{"formula": "RbLaSn2O6", "sg": "I-42m", "xc": "PBEsol", "remark": "doubtful", "m_h* (harmonic average over directions) [mₑ]": 1.392}
{"formula": "ReSTe", "sg": "#160", "xc": "rVV10", "density of electronic states g(E) within roughly 0.2 eV on either side of the Fermi level [states/eV per atom]": 0.872, "average electron speed at the Fermi level [10⁵ m/s]": 2.649, "polycrystalline shear modulus in the Voigt-Reuss-Hill approximation [GPa]": 16.57, "Hill Young's modulus E_H [GPa]": 44.37, "c11 [GPa]": 102.0, "c12 [GPa]": 23.27}
{"formula": "Al7As6P", "sg": "#146", "xc": "PBEsol", "atomic volume [Å³/atom]": 22.5}
{"formula": "BiSbTe", "sg": "#156", "xc": "PET-OMAD-S (machine-learned potential)", "remark": "doubtful: it includes the strain energy of another functional's geometry", "heat of formation [eV/atom]": -0.09}
{"formula": "CGeSi2", "sg": "#156", "xc": "rev-vdW-DF2", "density of electronic states g(E) within roughly 0.2 eV on either side of the Fermi level [states/eV per atom]": 0.248, "average electron speed at the Fermi level [10⁵ m/s]": 5.436}
{"formula": "Ge5Pb3", "sg": "#156", "xc": "SevenNet-l3i5 (machine-learned potential)", "remark": "doubtful: it relaxed to a cell whose proportions differ from the given one's by over 8%", "polycrystalline shear modulus in the Voigt-Reuss-Hill approximation [GPa]": 8.02, "Hill Young's modulus E_H [GPa]": 22.78, "c11 [GPa]": 57.30, "c12 [GPa]": 35.18, "c13 [GPa]": 44.83, "c33 [GPa]": 81.35}
{"formula": "cubic vanadium carbide", "xc": "SCAN", "atomic volume [Å³/atom]": 8.9, "experiment": "volume 9.14 Å³/atom (diffraction)"}
{"formula": "cuprite (cuprous oxide)", "case": "at 4 GPa", "xc": "PBE+U", "atomic volume [Å³/atom]": 13.4, "experiment": "Cu2O (Pn-3m) at ambient pressure: volume 12.97 Å³/atom (diffraction)"}